Simulation summary

- Sr2Cu2CoO2Se2 [I4/mmm]: DFT-HSE06 calculated band gap E_g 2.2 eV
- Sr2VO(AsO4)2 [Cc]: DFT-HSE06 (remark: the magnetic order is undecided) magnetic moment per atom 0.1 Bohr magnetons per atom
- zinc-blende CdS [F-43m]: DFT-HSE06 calculated smallest direct band-gap energy E_g,dir 2.11 eV [experiment: band gap 2.5 eV]
- SbSe2 [C2/m]: r²SCAN+rVV10 heat of formation -0.2 eV/atom